Computed values

When Co3Ni4Al4 (space group P3m1) is calculated with MACE-MPA-0 (machine-learned potential), the Hill-averaged shear modulus G$_{H}$ is 54.31 GPa, the Young's modulus (Voigt–Reuss–Hill average) is 146.4 GPa, the second-order elastic constant C$_{11}$ is 261.6 GPa, the second-order elastic constant C$_{12}$ is 141.3 GPa, the second-order elastic constant C$_{13}$ is 86.07 GPa and the second-order elastic constant C$_{33}$ is 290.3 GPa.

When Sc$_{2}$Ga$_{2}$YN$_{5}$ (scandium gallium yttrium nitride) (space group I$\bar{4}$m2, tetragonal) is calculated with PBEsol (remark: doubtful), the directionally averaged hole effective mass (harmonic mean) is 1.150 m0.

When CuI (F-43m) is measured, the volume is 29.08 Å³/atom (diffraction). When copper monoiodide (CuI) (space group R3m, rhombohedral) is calculated with PBE+D3(BJ), the volume is 27 Å³/atom.

When LaYNb$_{2}$O$_{8}$ (lanthanum yttrium niobium oxide) (space group C2, monoclinic) (-1% strain applied along the [010] axis) is calculated with r²SCAN+rVV10, the strain energy is 0.699 meV atom⁻¹ and the uniaxial tensile stress (negative in compression) is -1.726 GPa.